WC run on Pb2FeTeO6 (Fm-3m) (remark: doubtful) finished: density of states within about 0.2 eV of the Fermi level = 0.131 states/eV per atom, spin polarisation near the Fermi level = -75.74 %
GW (G₀W₀@PBE) run on w-BN (P63mc), +2% uniaxial strain along [0001] finished: calculated smallest direct gap = 9.859 eV; vs lab value: BN (hexagonal (layered), P63/mmc): smallest direct gap 6.42 eV (film, 300 K, photocurrent excitation spectroscopy)
PBE+D3(BJ) run on 2H-tungsten diselenide (P63/mmc), -2.25% (0001) biaxial strain, out-of-plane dimension fixed finished: mean distance to the nearest neighbour = 2.522 Å, shortest distance from Se to its first shell of neighbours = 2.522 Å, longest distance from Se to its first shell of neighbours = 2.522 Å
PET-MAD-S 1.6+D3(BJ) (machine-learned potential) run on PbSc2TiO6 (R32), under 3 GPa finished: volume = 12.3 Å³/atom
Stillinger-Weber (force field) run on wurtzite cadmium telluride (P63mc) finished: shear modulus (Hill average) = 19.94 GPa, Young's modulus (Hill average) = 51.74 GPa, elastic constant C11 = 70.51 GPa, elastic constant C12 = 30.29 GPa, elastic constant C13 = 26.90 GPa, elastic constant C33 = 74.01 GPa; vs lab value: CdTe (F-43m): shear modulus 14.2 GPa, Young's modulus 38.4 GPa
LDA run on ZrTaSiPb (Pmmm), at 12 GPa finished: density of states within about 0.2 eV of the Fermi level = 0.513 states/eV per atom
r2SCAN run on Co3Ni (P2/m) finished: density of states within about 0.2 eV of the Fermi level = 0.757 states/eV per atom, spin polarisation near the Fermi level = -64.99 %, largest spin moment on one atom = 1.838 μB
PET-OMat-S (machine-learned potential) run on zinc gallium selenide (Ama2) finished: energy relative to the I-4 order = 15.84 meV/atom
PBE run on zirconium nitride (Fm-3m), in the unit cell of TiN finished: density of states within about 0.2 eV of the Fermi level = 0.255 states/eV per atom, mean Fermi velocity = 12.31 10⁵ m/s
LDA run on HfZrTiSe6 (R3) finished: volume = 22.4 Å³/atom
PET-OMat-S (machine-learned potential) run on FeZnSn8 (C222) finished: bulk modulus = 50 GPa
r2SCAN run on PdPt2 (P-3m1) finished: density of states within about 0.2 eV of the Fermi level = 1.771 states/eV per atom, mean Fermi velocity = 3.495 10⁵ m/s
PBE run on BaFe2As4 (Fddd) finished: volume = 21.6 Å³/atom
LDA run on nickel(II) sulfide (Fm-3m), +4.5% axial strain in the [111] direction finished: density of states within about 0.4 eV of the Fermi level = 0.783 states/eV per atom, largest spin moment on one atom = 0.000 μB; vs lab value: unstrained NiS (P63/mmc): ordered moment 1.5 μB (for Ni, just below the first-order magnetic transition)
r2SCAN0 run on VTaO4 (P-4m2) finished: largest spin moment on one atom = 1.896 μB
PBE run on CuSc2PbO6 (P-6m2) finished: volume = 12.8 Å³/atom